DFT results

| crystal | symmetry | experimental value | method | volume [Å³ per atom] |
|---|---|---|---|---|
| tetragonal Er2CoRu3Ge4 | P-4m2, #115 | - | r²SCAN | 17 |
| tetragonal TiPd3Pt4 | I4/mmm, #139 | - | r²SCAN | 15 |
| pyrochlore Lu2V2O7 | - | - | r²SCAN+U | 11 |
| ScMn6AlGe5 | P-6m2 | - | r²SCAN | 15 |
| rhombohedral MgTe6O13 | R-3, #148 | volume = 14.15 Å³/atom (295 K, diffraction) | r²SCAN | 14 |
| trigonal NaAlPH | P3m1, #156 | - | r²SCAN | 18 |
| monoclinic SrMgFe4O7 | Cc, #9 | - | r²SCAN+U | 12 |
| MgInF5 | C2/c | - | r²SCAN+rVV10 | 14 |
| orthorhombic Mg2CdTeSe2 | Cmc21, #36 | - | r²SCAN | 29 |
| rhombohedral Ca3CoRhO6 | R-3c, #167 | - | HSE06 | 12 |
| orthorhombic SrCaSn | Pnma, #62 | volume = 35.12 Å³/atom (diffraction) | r²SCAN | 35 |
| cubic Ag3NbTe4 | P-43m, #215 | - | r²SCAN+rVV10 | 32 |
| trigonal CaAl2Si2 | P-3m1, #164 | volume = 21.11 Å³/atom (diffraction) | r²SCAN | 21 |
| orthorhombic Li6RhIn | Amm2, #38 | - | r²SCAN | 16 |
| Ag2CdSiSe4 | I-42m | - | r²SCAN+rVV10 | 25 |
| monoclinic Cs2Ni3F8 | C2/m, #12 | - | r²SCAN+U | 17 |
| monoclinic In2AlPS3 | Cm, #8 | - | r²SCAN+rVV10 | 25 |
| AgHg2GaSe4 | I-42m | - | r²SCANh | 27 |
| CaSnO3 | Pnma | volume = 12.42 Å³/atom (diffraction) | r²SCAN | 12 |
| orthorhombic NbNiB2 | Pnma, #62 | - | r²SCAN | 10 |
| orthorhombic CeCrN2 | Pnma, #62 | - | r²SCAN | 12 |
| monoclinic BiIrO4 | C2/c, #15 | - | r²SCAN | 12 |
| cubic Mn2Al3 | P4132, #213 | - | r²SCAN | 14 |
| tetragonal ZrTa3C4 | I4/mmm, #139 | - | r²SCAN | 12 |
| tetragonal Ti2SnO6 | P42/mnm, #136 | - | r²SCAN+U+rVV10 | 11 |
| rhombohedral ZrP2Se6 | R3, #146 | - | r²SCAN+rVV10 | 27 |
| cubic perovskite strontium ferrate(IV) | Pm-3m, #221 | - | r²SCAN | 11 |
| cubic SrPt2 | Fd-3m, #227 | - | r²SCAN | 20 |
| monoclinic ZnZr6N3 | P21/m, #11 | - | r²SCAN | 16 |
| HfTaC2 | R-3m | - | r²SCAN | 12 |